[PET-OMat-S (machine-learned potential)] ordered MgTe0.5Se0.5 (space group P-6m2, #187): atomic volume = 24 Å3/atom
[PBE] TiMoN2 (space group P-6m2), +1% uniaxial strain along [0001]: atomic volume = 10 Å3/atom
[PBEsol] Ag2RbSbTe4 (space group I-42m, #121): atomic volume = 35 Å3/atom
[LDA] ZrZn3Cs2F12 (space group R-3m, #166), (0001) in-plane biaxial strain of +2.4%: atomic volume = 17 Å3/atom
[PBE] hexagonal close-packed Pd, (10-10) in-plane biaxial strain of +2%: atomic volume = 16 Å3/atom [observed: unstrained Pd (Fm-3m): volume 14.71 Å³/atom (diffraction)]
[LDA] kesterite ZnAg2SiSe4: atomic volume = 23 Å3/atom
[vdW-DF-cx] ReMoTe4 (space group P-6m2, #187): atomic volume = 25 Å3/atom
[PBEsol] Hf2MgO5 (space group Cmcm, #63), (010) in-plane biaxial strain of -1%: atomic volume = 13 Å3/atom
[r2SCAN+D3(BJ)] ReMo3S8 (space group Imm2, #44), (010) in-plane biaxial strain of +1%: atomic volume = 18 Å3/atom
[LDA] monoclinic InSe (space group C2/m): atomic volume = 25 Å3/atom
[PET-MAD-S 1.6 (machine-learned potential)] hafnon (HfSiO4), uniaxial strain ∥ [100]: +1.2%: atomic volume = 11 Å3/atom [observed: unstrained HfSiO4 (I41/amd): volume 10.73 Å³/atom (diffraction)]
[PET-MAD-S 1.6+D3(BJ) (machine-learned potential)] 1T-HfS2: atomic volume = 22 Å3/atom
[PET-OMat-S (machine-learned potential)] Hf2ZrSnO8 (space group Cmmm), at 3 GPa: atomic volume = 13 Å3/atom
[PBEsol] Hf2SnSrO6 (space group P4/mmm, #123): atomic volume = 14 Å3/atom
[PBE] Al2Ru4NbTi (space group R-3m, #166): atomic volume = 14 Å3/atom
[LDA] GeSi2C2 (space group R3m, #160), at p = 1.5 GPa: atomic volume = 12 Å3/atom
[PBE] B20 RuGe, (111) in-plane biaxial strain of -2%: atomic volume = 14 Å3/atom
[Stillinger-Weber (force field)] Cd4SSe2Te (space group P3m1), P3m1 order with 40% unlike pairs: atomic volume = 28 Å3/atom
[PBEsol+D3(BJ)] ordered In0.5Al0.5N (space group I-42d, #122), (001) in-plane biaxial strain of +2.4%: atomic volume = 13 Å3/atom
[GFN1-xTB (tight binding)] SnSi2 (space group I-4m2, #119), (110) in-plane biaxial strain of +1.6%: atomic volume = 25 Å3/atom
[PBEsol] WSnO5 (space group I4mm, #107): atomic volume = 19 Å3/atom
[PET-OMat-S (machine-learned potential)] CoNiSnSi (space group P4mm), -1% biaxial strain in the (001) plane: atomic volume = 14 Å3/atom
[PBEsol] MgAgAs-type SnAuLu: atomic volume = 24 Å3/atom [observed: volume 23.58 Å³/atom (diffraction)]
[SevenNet-0 (machine-learned potential)] hcp V (space group P63/mmc): atomic volume = 14 Å3/atom [observed: V (Im-3m): volume 13.83 Å³/atom (diffraction)]